At the DFT-r2SCAN level, MnPd2O6 (Pnnm, #58) shows a volume per atom of 10.0 Å^3/atom.

At the DFT-r2SCAN level, Hf4Pd15In (P4/mmm, #123) shows a mean Bader atomic volume of hafnium of 12.4 Å³, a mean Bader atomic volume of palladium of 16.8 Å³ and a mean Bader atomic volume of indium of 14.9 Å³.

According to DFT-r2SCAN, Pb2MnPaS5 (Cmc2_1, #36) has an opposite-spin valence band edge below the VBM of 1.55 eV and an opposite-spin CBM relative to the overall CBM of 0.13 eV.

At the DFT-HSE06 level, Co2P3O10 (C2/c, #15) shows a calculated E_g^dir of 0.19 eV.

At the DFT-HSE06 level, AgPtF6 (C2/m, #12) shows a calculated E_g^dir of 1.53 eV.

According to DFT-r2SCAN, ScZr3Sn2C2 (P3m1, #156) (remark: metallic, and in good metals electrons carry most of the heat) has a carrier thermal conductivity at 300 K according to the Wiedemann–Franz law of 32 W/(m·K), a ratio of bulk modulus to shear modulus of 1.51, a speed of longitudinal sound waves of 5.99 km/s, a transverse elastic wave velocity v_t of 3.55 km/s, an average sound speed v_avg of 3.93 km/s, a Debye temperature of 446 K and a κ_min of 1.1 W/(m·K).

According to r2SCAN+rVV10, Tl2MgCdBr6 (R-3, #148) has an energy offset between the first and second valence bands of 0.00 eV.

In the lab, UO2(SO4) (P21/c) shows a formation enthalpy of -1845.1 kJ/mol (β, 298.15 K, solution calorimetry). At the DFT-r2SCAN level, beta-UO2(SO4) shows a formation enthalpy of -2.37 eV/atom.

According to r2SCAN+rVV10, Sr6AsN2I3 (C2/m, #12) has a mean Bader atomic volume of strontium of 20.0 Å³, a mean Bader atomic volume of arsenic of 42.6 Å³, a mean Bader atomic volume of nitrogen of 24.6 Å³ and a mean Bader atomic volume of iodine of 46.7 Å³.

At the DFT-r2SCAN level, CaNbRu2 (P4/mmm, #123) shows a magnitude of the Nb quadrupole coupling constant of 15.0 MHz, a highest NQR transition frequency for Nb of 2.50 MHz, an EFG tensor eigenvalue V_zz for Ru of 1.93 ×10²¹ V/m², an asymmetry parameter η of the Ru EFG tensor of 0.00, a magnitude of the Ru quadrupole coupling constant of 21.5 MHz and a highest NQR transition frequency for Ru of 6.45 MHz.

According to DFT-HSE06, Na2Mn(NH2)4 (P2_1/c, #14) has a calculated electronic band gap of 2.94 eV.

According to DFT-r2SCAN, LiGe (I4_1/a, #88) has a second-order elastic constant C11 of 85.2 GPa, a second-order elastic constant C12 of 17.0 GPa, a second-order elastic constant C13 of 33.3 GPa, a second-order elastic constant C33 of 64.8 GPa, a second-order elastic constant C44 of 33.7 GPa and a second-order elastic constant C66 of 26.4 GPa.

At the DFT-r2SCAN level, Ba2IrAuZn6 (Fm-3m) shows an ε′(633 nm) of 13 and an absorptive part ε_2 of the complex permittivity for 633 nm light of 12.

According to DFT-r2SCAN, Ni9Se8 (Fm-3m) has a compression modulus of 90 GPa.

According to r2SCAN+rVV10, BaRhAuBi2 (P21/m) has a plasma energy ħω_p of 3.96 eV, a √⟨v_F²⟩ of 6.11 ×10⁵ m/s, a ρ_0 × λ of 20.2 ×10⁻¹⁶ Ω m², a lowest Drude plasma frequency of 2.83 eV, a Drude plasma energy (maximum over directions) of 4.46 eV and a resistivity × MFP along the best axis of 16.3 ×10⁻¹⁶ Ω m².

As measured, C6H13Cl2NO2PtS (P-1) has a volume of 11.41 Å³/atom (296 K, diffraction). According to r2SCAN+rVV10, C6H13Cl2NO2PtS (P-1, #2) has a volume per atom of 10.7 Å^3/atom.

At the DFT-r2SCAN level, LaZnGe (P6_3/mmc, #194) shows an ε_2 at 0.5 eV excluding the intraband (Drude) term of 3.7, an ε_2 at 0.75 eV excluding the intraband (Drude) term of 39, an ε_2 at 1 eV excluding the intraband (Drude) term of 14, an ε_2 at 1.25 eV excluding the intraband (Drude) term of 14, an ε_2 at 1.5 eV excluding the intraband (Drude) term of 22 and an ε_2 at 2 eV excluding the intraband (Drude) term of 20.

According to DFT-r2SCAN, Y3RuPt2 (P4/mmm, #123) has a width of the hyperbolic frequency range of 0.00 eV and a mean imaginary dielectric constant ε₂ due to interband transitions at wavelengths of 800 to 2500 nm of 35.

According to DFT-r2SCAN, Sc3SnO (P4/mbm, #127) has a Sc 3d PDOS per atom integrated over occupied states of 1.9, an occupied Sc 3d band center relative to the Fermi level of -2.08 eV, a Sn 5s PDOS per atom integrated over occupied states of 1.4, an occupied Sn 5s band center relative to the Fermi level of -8.30 eV, a Sn 5p PDOS per atom integrated over occupied states of 3.4 and an occupied Sn 5p band center relative to the Fermi level of -2.92 eV.

At the DFT-r2SCAN level, Sc4CNS2 (P-3m1) shows a visible transmittance T_vis at a film thickness of 10 nm of 43 %, a width of the hyperbolic frequency range of 0.33 eV and a mean imaginary dielectric constant ε₂ due to interband transitions at wavelengths of 800 to 2500 nm of 2.6.

At the DFT-r2SCAN level, BaAu2GaSn (P4/nmm, #129) shows a Ba-5d N(E_F) per eV per Ba atom of 0.57, an Au-5d N(E_F) per eV per Au atom of 0.10, a Ga-4s N(E_F) per eV per Ga atom of 0.061, a Ga-4p N(E_F) per eV per Ga atom of 0.57, a Sn-5s N(E_F) per eV per Sn atom of 0.034 and a Sn-5p N(E_F) per eV per Sn atom of 0.61.

At the r2SCAN with spin–orbit coupling level, BaCdO2 (Pnma, #62) shows a spin splitting of the valence band of 0.00 meV, a coefficient α of the SOC-induced valence-band spin splitting of 0.00 eV Å, a conduction-electron spin splitting of 0.00 meV and a conduction-band spin-splitting coefficient α of 0.00 eV Å.

At the DFT-r2SCAN level, Ba4Nd4Zn3PtO15 (P6_3mc, #186) shows a Pt 5d PDOS per atom integrated over occupied states of 7.6, a barycentre of the filled part of the Pt 5d band referenced to the valence band edge E_v of -3.55 eV, an O 2p PDOS per atom integrated over occupied states of 5.1 and a barycentre of the filled part of the O 2p band referenced to the valence band edge E_v of -2.21 eV.

According to r2SCAN+U, CuRh3O6 (Cmmm, #65) has a formation enthalpy of -0.91 eV/atom.

According to DFT-r2SCAN, V2Pd8Al (C2/m, #12) has a magnitude of the Al quadrupole coupling constant of 3.66 MHz and a highest NQR transition frequency for Al of 1.09 MHz.

Experiment gives AlH3 (R-3c) an optical gap of 3.72 eV (powder, UV-vis diffuse reflectance absorption edge). According to DFT-HSE06, α′-AlH3 has a calculated electronic band gap of 4.06 eV.

At the DFT-r2SCAN level, Mg8Au2Sn (Cm, #8) shows a volume per atom of 20.6 Å^3/atom.

According to DFT-r2SCAN, Sc4Pd3Al (P4/mmm, #123) has a volume per atom of 18.3 Å^3/atom.

According to DFT-r2SCAN, UPt5 (F-43m, #216) has a maximum local spin magnetic moment μ_spin within a sphere of 1.71 μB.

At the DFT-r2SCAN level, Ta2NiRh (I4/mmm, #139) shows an EFG tensor eigenvalue V_zz for Ta of -1.87 ×10²¹ V/m², an asymmetry parameter η of the Ta EFG tensor of 0.00, a magnitude of the Ta quadrupole coupling constant of 144 MHz, a highest NQR transition frequency for Ta of 30.8 MHz, an EFG tensor eigenvalue V_zz for Ni of -1.48 ×10²¹ V/m² and an asymmetry parameter η of the Ni EFG tensor of 0.00.

According to DFT-r2SCAN, LaPd2Ag (Pmmn, #59) has an unscreened Drude ħω_p of 4.08 eV, a lowest principal unscreened plasma frequency of 2.97 eV, an energy of the lowest plasmon mode of 9.71 eV, a solar absorptance of an opaque sample of 46 %, a visible transmittance T_vis at a film thickness of 10 nm of 34 % and a width of the hyperbolic frequency range of 0.00 eV.

According to r2SCAN+rVV10, Ti3Sn5S12 (Pm) has a volume per atom of 22.1 Å^3/atom.